Calculated properties

1. triclinic ZnTlF6 in P-1: HSE06+D3(BJ) computed bandgap energy 0.0 eV
2. rhombohedral Zn3Sc2O6 in R3m: DFT (PBEsol) me* 0.32 m₀
3. trigonal Zr2TaSiC4 in P3m1: rev-vdW-DF2 mean density of states in a window of roughly ±0.2 eV centred on EF 0.387 states/eV per atom
4. orthorhombic CuPSe in Pnma: OFR2 computed bandgap energy 0.0 eV
5. monoclinic HgCdSn2Se4 in C2/m: r2SCAN meta-GGA mean atomic volume 26 Å3/atom
6. tetragonal MgYZn2Pb in I-4m2: r2SCAN meta-GGA (remark: without LO-TO splitting) highest optical phonon frequency at Γ 260 1/cm
7. NiAs-type CoS: mBEEF mean density of states in a window of roughly ±0.2 eV centred on EF 0.467 states/eV per atom, ⟨vF⟩ 4.328 10⁵ m/s
8. In4N2PAs in Pm, +6.75% shear strain between [010] and [001]: HSE06 hybrid DFT frequency of the lowest Γ-point optical mode (negative values denote imaginary frequencies) 43.58 1/cm
9. cubic KNa2Sb in Fm-3m: PET-OMat-S (machine-learned potential) formation energy per atom -0.4 eV/atom
10. trigonal HfSn3SSe7 in P3m1, under biaxial strain of +2.4% in the (0001) plane: TASK computed lowest direct bandgap 1.697 eV
11. monoclinic Cd2Hg3SSeTe3 in Cm: r2SCAN meta-GGA highest Γ-point phonon frequency of the simulation cell 258.9 1/cm, mixing energy relative to Cd5SSeTe3 and Hg5SSeTe3 in the Cm structure -2.862 meV atom⁻¹
12. tetragonal double perovskite Sr2GaSbO6: r2SCAN meta-GGA average electronic part of the relative permittivity 3.985, polarization-averaged long-wavelength refractive index 1.996, birefringence (ne − no) 0.007
13. tetragonal HfScInAl in I4/mmm: HSE06 hybrid DFT mean density of states in a window of roughly ±0.2 eV centred on EF 0.693 states/eV per atom, Hill shear modulus 46.23 GPa, Hill-averaged Young's modulus 118.6 GPa, C11 157.2 GPa, C12 39.49 GPa, C13 71.10 GPa
14. tetragonal Sr2Ir2GaGe in P4mm: optB88-vdW mean atomic volume 24 Å3/atom
15. tetragonal Pd3FeZn2 in P4/mmm: r2SCAN meta-GGA frequency of the lowest Γ-point optical mode (negative values denote imaginary frequencies) 81.45 1/cm
16. monoclinic Mg2AgInSe4 in Cm: optB88-vdW (remark: doubtful: it includes the strain energy of another functional's geometry) formation energy per atom -0.8 eV/atom
17. WRh3 in P63/mmc: DFT (PBEsol) mean density of states in a window of roughly ±0.2 eV centred on EF 0.737 states/eV per atom
18. AgBiO3 in C2/m: DFT (PBEsol) mean atomic volume 15 Å3/atom; vs expt.: AgBiO3 (R-3): volume 14.81 Å³/atom (diffraction)
19. orthorhombic CdCuSb2 in Amm2: r2SCAN meta-GGA calculated density 6.915 g/cm³, mean NN distance 2.708 angstrom, lattice parameter a 4.574 angstrom, b 5.261 angstrom, cell parameter along the c axis 8.372 angstrom, ⟨dNN⟩ (Cd site, 7-fold coordination) 2.850 angstrom
20. HfZrTi2N2 in Pm: r2SCAN meta-GGA resistivity ρ at 300 K 36 μΩ·cm
21. monoclinic TeO2 in C2/c: PBEsol+D3(BJ) mean atomic volume 15 Å3/atom; vs expt.: TeO2 (P41212): volume 14.66 Å³/atom (diffraction)
22. orthorhombic Ca2MgSe3 in Immm: v2-sregTM directionally averaged hole effective mass (harmonic mean) 0.428 m₀
23. hexagonal ZrAuIn in P63/mmc: DFT-LDA mean atomic volume 19 Å3/atom
24. tetragonal Ba4CdTe5 in I4/mmm, at the lattice parameters of Ba4SrTe5: r2SCAN meta-GGA (remark: without LO-TO splitting) highest optical phonon frequency at Γ 146 1/cm
25. hexagonal close-packed Ar: r2SCAN meta-GGA computed lowest direct bandgap 9.514 eV; vs expt.: Ar (solid, Fm-3m): band gap 14.16 eV (4.2 K, exciton absorption series limit)
26. chalcopyrite AgGaTe2, uniaxially strained by -2.25% along [110]: evGW@r2SCAN computed lowest direct bandgap 1.335 eV; vs expt.: unstrained AgGaTe2 (chalcopyrite, I-42d): band gap 1.32 eV (300 K)
27. K2BaSrSb2 in P-4m2: DFT-LDA me* 0.21 m₀
28. Hg3Sb2Br2 in P-1: HSE06+D3(BJ) computed bandgap energy 0.3 eV
29. tetragonal BaMnSn in P4/nmm: rVV10 mean atomic volume 31 Å3/atom
30. rhombohedral V2Zn2C in R-3m: r2SCAN meta-GGA mean density of states in a window of roughly ±0.2 eV centred on EF 0.552 states/eV per atom, polarization-averaged intraband plasma energy 2.834 eV, bare in-plane plasma frequency ωp,ab 2.818 eV, Drude plasma frequency for light polarized along c 2.866 eV, ρ0λ averaged over transport directions 17.15 10⁻¹⁶ Ω m², product of resistivity and electron mean free path in the ab plane 17.18 10⁻¹⁶ Ω m²
31. Pb3CdTe4 in Cmmm: DFT (PBEsol) mean atomic volume 32 Å3/atom
32. hexagonal Ti6ZnSn2 in P-62m: r2SCAN meta-GGA resistivity ρ at 300 K 68 μΩ·cm